Computed values

At the GGA-PBEsol level, tetragonal Zr<sub>2</sub>GeSiS<sub>2</sub> in P-4m2, No. 115 (biaxial ε<sub>∥</sub> = +0.8%, (001) plane) shows a strain energy of 1.964 meV atom⁻¹ and an average in-plane stress (tensile positive) of 2.324 GPa.

According to PBE+U, orthorhombic strontium manganese copper oxide (Sr<sub>2</sub>MnCu<sub>2</sub>O<sub>5</sub>) in Cmmm, No. 65 has an E<sub>f</sub> of -1.99 eV per atom.

According to HSE06@PBE, tetragonal CsP<sub>4</sub>F<sub>13</sub> in I-4, No. 82 (-0.75% uniaxial deformation along [001]) has a calculated VBM–CBM gap of 6.25 eV.

At the GGA-PBE level, orthorhombic hafnium tin oxide (HfSn<sub>3</sub>O<sub>8</sub>) in Immm, No. 71 shows an E<sub>f</sub> of -2.11 eV per atom.

At the GGA-PBE level, Mg2Cd3ZnTe6 in C222 (-0.5% uniaxial strain along [100]) shows a hole eff. mass (directional harmonic avg.) of 0.265 mₑ, a strain energy of 0.081 meV atom⁻¹ and a longitudinal stress in uniaxial tension (+) or compression (−) of -0.122 GPa.

At the r²SCAN level, tetragonal strontium mercury hydride (Sr<sub>2</sub>HgH<sub>6</sub>) in I4/mmm, No. 139 shows an E<sub>f</sub> of -0.29 eV per atom.

According to LDA, CdHg3STe3 in Pmm2 (+2.25% uniaxial strain along [100]) (remark: without LO-TO splitting) has a highest phonon wavenumber at q = 0 (without LO–TO splitting) of 247 cm-1.

According to r²SCAN, trigonal HfSiC<sub>2</sub> in P3m1, No. 156 has a hole eff. mass (directional harmonic avg.) of 0.869 mₑ.

At the rev-vdW-DF2 level, CoNi4Si10 in R-3m (-0.75% uniaxial strain along [0001]) shows a density of electronic states g(E) within roughly 0.4 eV on either side of the Fermi level of 0.241 states/eV per atom.

Measurements on InN (P63mc) find a band gap of 0.7 eV (photoluminescence). According to PBE0, indium nitride (InN) has a calculated minimum vertical band gap of 1.532 eV.

At the GW (G0W0 from PBEsol) level, Ca2ZrTiO6 in P4mm shows a calculated VBM–CBM gap of 5.05 eV.

According to r2SCAN+rVV10, trigonal iridium platinum oxide (IrPtO<sub>4</sub>) in P-3m1, No. 164 (biaxial ε<sub>∥</sub> = -0.8%, (0001) plane) has a density of electronic states g(E) within roughly 0.2 eV on either side of the Fermi level of 0.425 states/eV per atom, a strain energy of 2.183 meV atom⁻¹ and an average in-plane stress (tensile positive) of -3.864 GPa.

At the PBE+U level, Li23Gd6C in Fm-3m shows a cell length a of 13.92 Å.

At the PET-OMAD-S (machine-learned potential) level, half-Heusler MgCuBi in F-43m, No. 216 shows an average volume per atom of 21.2 A^3/atom.

According to GGA-PBEsol, tetragonal barium zirconium tin oxide (Ba<sub>2</sub>ZrSnO<sub>6</sub>) in P4/mmm, No. 123 (biaxial ε<sub>∥</sub> = -1.2%, (001) plane) (remark: doubtful) has a hole eff. mass (directional harmonic avg.) of 1.378 mₑ.

According to LAK, monoclinic intermetallic Ni<sub>3</sub>Sn<sub>4</sub> in C2/m, No. 12 has a density of electronic states g(E) within roughly 0.2 eV on either side of the Fermi level of 0.397 states/eV per atom.

At the HSE06@PBE level, monoclinic Sn<sub>2</sub>OF<sub>5</sub> in C2/m, No. 12 shows a calculated VBM–CBM gap of 2.90 eV.

According to PBE+D3(BJ), monoclinic HfPtS<sub>2</sub>Se<sub>2</sub> in Pm, No. 6 (+6.75% shear, axes [010] and [100]) (remark: doubtful) has a m<sub>e</sub>* of 0.52 mₑ.

According to rigid-ion Morse (force field), tetragonal GeSiO<sub>4</sub> in I4<sub>1</sub>md, No. 109 has an average volume per atom of 8.9 A^3/atom.

According to GGA-PBE, monoclinic Ni<sub>2</sub>TeCS<sub>2</sub> in P2<sub>1</sub>, No. 4 (biaxial ε<sub>∥</sub> = +1%, (001) plane) has a strain perpendicular to the (001) plane of -0.854 %.

At the optB86b-vdW level, TaSiC2 in P3m1 (remark: doubtful: it includes the strain energy of another functional's geometry) shows an E<sub>f</sub> of 0.35 eV per atom.

According to HSE06@PBE, I-AuBr in I4<sub>1</sub>/amd, No. 141 (biaxial ε<sub>∥</sub> = +2%, (110) plane) has a calculated minimum vertical band gap of 2.378 eV.

According to vdW-DF-cx, orthorhombic titanium tantalum molybdenum silicide (Ti<sub>2</sub>TaMoSi<sub>4</sub>) in Pmm2, No. 25 has a density of electronic states g(E) within roughly 0.2 eV on either side of the Fermi level of 0.436 states/eV per atom.

At the PET-MAD-S 1.6 (machine-learned potential) level, trigonal NbMo<sub>3</sub>C<sub>2</sub>N<sub>2</sub> in P3m1, No. 156 (remark: without LO-TO splitting) shows a highest phonon wavenumber at q = 0 (without LO–TO splitting) of 624 cm-1.